compound & symmetry & experiment & theory & remark & result \\
\hline
Zr-Zn-Al compound ZrZnAl$_{2}$ & P4/mmm, #123 & - & PBEsol & without LO-TO splitting & highest optical phonon frequency at Γ 332 1/cm \\
TaRuIrAl & Pmmm & - & PBEsol & - & average volume per atom 14.7 Å³ per atom \\
scandium gallium aluminum nitride (ScGa$_{2}$AlN$_{4}$) & R$\bar{3}$m, #166 & - & HSE06 & - & calculated smallest direct gap 3.520 eV \\
Pb$_{2}$SeTe & R$\bar{3}$m, #166 & PbTe0.5Se0.5 (alloy, Fm-3m): thermal conductivity = 0.88 W/(m K) (295 K, less the electrons' part) & PBEsol & - & minimum optical phonon frequency ω$_{min}$ at the Γ point (imaginary modes negative) 46.88 1/cm; isotropic average of the lattice thermal conductivity tensor at 300 K 1.573 W/(m K); basal-plane (⊥ c) lattice thermal conductivity at T = 300 K 1.528 W/(m K); average lattice thermal conductivity of the isotopically pure crystal at 300 K 1.576 W/(m K) \\